DFT results

DFT (r2SCAN) run on A15 Cr3Pt (Pm-3n, #223) (remark: doubtful: it includes the strain energy of another functional's geometry) finished: ΔHf = 0.22 eV/atom
DFT (r2SCAN) run on PuOs2Si2 (I4/mmm) (remark: doubtful: it includes the strain energy of another functional's geometry) finished: ΔHf = -0.70 eV/atom
PET-OMat-S (machine-learned potential) run on TiTaNb2C3 (R3m, #160) finished: ΔHf = -0.63 eV/atom
MS-PBEl run on SnSiCo6Ge4 (P6/mmm, #191) (remark: doubtful: it includes the strain energy of another functional's geometry) finished: ΔHf = -0.23 eV/atom
DFT-PBEsol run on Ru4Ag2Cu5Ni (Cm, #8) finished: ΔHf = 0.45 eV/atom
DFT (r2SCAN) run on YScCr2O8 (I-4m2, #119) finished: ΔHf = -2.75 eV/atom
DFT-PBEsol run on ordered In0.75Ga0.25As (P3m1, #156) finished: ΔHf = -0.19 eV/atom
DFT (LDA) run on ordered In0.5Ga0.5As0.375Sb0.625 (Cm, #8) finished: ΔHf = -0.15 eV/atom
MACE-MPA-0 (machine-learned potential) run on Ta2V3Sn (P63/mmc) finished: ΔHf = -0.09 eV/atom
DFT-PBEsol run on Cd6ZnSe3Te4 (Cm, #8) finished: ΔHf = -0.46 eV/atom
MACE-MPA-0+D3(BJ) (machine-learned potential) run on ordered Sn0.5Ge0.5S0.5Se1.5 (P21/m, #11) finished: ΔHf = -0.34 eV/atom
DFT-PBEsol run on ordered Sc2PSe0.5S0.5 (C2/c, #15) finished: ΔHf = -1.77 eV/atom
hybrid DFT (HSE06) run on InAs (P42/mnm, #136) finished: ΔHf = -0.30 eV/atom [observed: InAs (F-43m): formation enthalpy = -58.6 kJ/mol, or -0.304 eV/atom (298 K)]
DFT (r2SCAN) run on NaReO4 (I41/a) finished: ΔHf = -1.92 eV/atom [observed: formation enthalpy = -1057 kJ/mol (evaluated thermochemical data)]
rVV10 run on PtNb2Te6 (C2/m, #12) finished: ΔHf = -0.34 eV/atom
MACE-MPA-0 (machine-learned potential) run on Sc6Sn2S (P-3m1, #164) finished: ΔHf = -0.75 eV/atom
DFT (r2SCAN) run on Cs2PbCl2Br2 (I4/mmm, #139) finished: ΔHf = -1.85 eV/atom
hybrid DFT (HSE06) run on TaVPt2 (C2/m, #12) finished: ΔHf = -0.71 eV/atom
DFT-PBEsol run on Zr3MnAl3Si2 (P-62m, #189) finished: ΔHf = -0.65 eV/atom
DFT (LDA) run on Ti4CoCu3 (I4mm, #107) (remark: doubtful: it includes the strain energy of another functional's geometry) finished: ΔHf = -0.14 eV/atom
DFT-PBEsol run on La4Ni4Fe3RuAl8 (I-42m) finished: ΔHf = -0.36 eV/atom
DFT-PBEsol run on Y6Rh5Ga (Immm, #71) finished: ΔHf = -0.75 eV/atom
mBEEF run on Pt3CuAl6 (P3m1, #156) (remark: doubtful: it includes the strain energy of another functional's geometry) finished: ΔHf = -0.96 eV/atom
vdW-DF run on Au2Ag7 (P-31m, #162) (remark: doubtful: it includes the strain energy of another functional's geometry) finished: ΔHf = 0.01 eV/atom
DFT-PBEsol run on Cr12PdRh3 (Fm-3, #202) finished: ΔHf = 0.09 eV/atom
PET-OMAD-S (machine-learned potential) run on CdHg5S2Se4 (P1) finished: ΔHf = -0.26 eV/atom
r2SCAN+rVV10 run on Sn4S2OSe3Te2 (Pm, #6) finished: ΔHf = -0.44 eV/atom
hybrid DFT (HSE06) run on ordered FeSi4As1.5P2.5 (P1, #1) finished: ΔHf = -0.15 eV/atom
r2SCAN+SOC run on ordered Ta1.75Nb0.25C (P3m1, #156) finished: ΔHf = -0.73 eV/atom
DFT-PBEsol run on GaB7In4P8As4 (Fmm2, #42) finished: ΔHf = 0.02 eV/atom
SG4 run on Y6C3BrCl5 (Cm, #8) (remark: doubtful: it includes the strain energy of another functional's geometry) finished: ΔHf = -1.51 eV/atom
DFT-PBEsol run on Au2HgSiSTe2Se (Cm, #8) finished: ΔHf = -0.09 eV/atom